First-principles data

With r²SCAN+rVV10, we obtain for Ag2CdGeTe2Se2 in Fmm2 a V/N of 28.7 Å³/atom.
Calculations on Na2Bi8Se13 (sodium bismuth selenide) in C2/m with r²SCAN+rVV10 yield a V/N of 28.7 Å³/atom.
Calculations on CaFeTi2O6 in P42/nmc with r²SCAN+U yield a V/N of 10.7 Å³/atom.
With DFT (r2SCAN), we obtain for dysprosium titanate (Dy2Ti2O7) in Fd-3m a V/N of 11.7 Å³/atom.
With r²SCAN+rVV10, we obtain for SrBiF6 (strontium bismuth fluoride) in R-3m a V/N of 14.7 Å³/atom.
With r²SCAN+rVV10, we obtain for Ag2CdSeSiTe3 in Cm a V/N of 29.4 Å³/atom.
With r²SCAN+U, we obtain for Mg6NiO8 (magnesium nickel oxide) in Fm-3m a V/N of 9.6 Å³/atom.
Experimentally, Pb(OH)I (Pnma) has a volume of 21.56 Å³/atom (diffraction). Calculations on Pb(OH)I in Pnma with DFT (r2SCAN) yield a V/N of 22.1 Å³/atom.
Calculations on Ba2SrCr2O8 (barium strontium chromium oxide) in P1 with r²SCAN+U yield a V/N of 15.1 Å³/atom.
Calculations on Tl2Mn2O7 in Fd-3m with r²SCAN+U yield a V/N of 11.1 Å³/atom.
Measurements on NbO3Sr (Pnma) find a volume of 13.07 Å³/atom (diffraction). With DFT (r2SCAN), we obtain for orthorhombic NbO3Sr a V/N of 13.1 Å³/atom.
Calculations on Cu2Se3SnTeZn in Cm with r²SCAN+rVV10 yield a V/N of 24.1 Å³/atom.
In experiments on CuTi (P4/nmm), the volume is 14.22 Å³/atom (diffraction). With DFT (r2SCAN), we obtain for γ-CuTi in P4/nmm a V/N of 14.1 Å³/atom.
Calculations on AgAlCr4Se8 (silver aluminum chromium selenide) in F-43m with DFT (r2SCAN) yield a V/N of 21.5 Å³/atom.
With DFT (r2SCAN), we obtain for Ag3F7Si in Cm a V/N of 12.9 Å³/atom.
With DFT (r2SCAN), we obtain for monoclinic Li2SnO3 in C2/c a V/N of 9.9 Å³/atom.
Calculations on LiYSiO4 in Pnma with DFT (r2SCAN) yield a V/N of 11.9 Å³/atom.
With DFT (r2SCAN), we obtain for CsO8P2Ta in C2/m a V/N of 16.9 Å³/atom.
With r²SCAN+rVV10, we obtain for SrInAs in Pnma a V/N of 28.9 Å³/atom.
In experiments on HfSiO4 (I41/amd), the volume is 10.73 Å³/atom (diffraction). With DFT (r2SCAN), we obtain for scheelite-type hafnium silicate in I4_1/a a V/N of 9.7 Å³/atom.
With r²SCAN+U, we obtain for La2CuFeO6 (lanthanum copper iron oxide) in R-3 a V/N of 11.8 Å³/atom.
Calculations on Mn2CoAl intermetallic in F-43m with DFT (r2SCAN) yield a V/N of 12.4 Å³/atom.
Calculations on Ba3Hf2MoO9 in C2/m with r²SCAN+U yield a V/N of 14.3 Å³/atom.
Calculations on FeTiTe in F-43m with DFT (r2SCAN) yield a V/N of 16.6 Å³/atom.
Calculations on BiInTeO6 in P-31c with DFT (r2SCAN) yield a V/N of 13.8 Å³/atom.
With r²SCAN+rVV10, we obtain for Cr2ZrO8 in P-3m1 a V/N of 13.7 Å³/atom.
Calculations on Br7Ge2Tl3 in I4/mmm with r²SCAN+rVV10 yield a V/N of 32.7 Å³/atom.
With r²SCAN+U, we obtain for CrAsO4 in Imma a V/N of 12.8 Å³/atom.
With DFT (r2SCAN), we obtain for Sr2ScIrO6 (strontium scandium iridium oxide) in C2/m a V/N of 12.7 Å³/atom.
When Y2Si2O7 (C2/m) is measured, the volume is 12.91 Å³/atom (100 K, diffraction). With DFT (r2SCAN), we obtain for delta-yttrium disilicate in Pnma a V/N of 12.8 Å³/atom.
With DFT (r2SCAN), we obtain for ScZr6N8 (scandium zirconium nitride) in Fm-3m a V/N of 12.5 Å³/atom.
With DFT (r2SCAN), we obtain for La3AlTiS7 (lanthanum aluminum titanium sulfide) in P6_3 a V/N of 23.2 Å³/atom.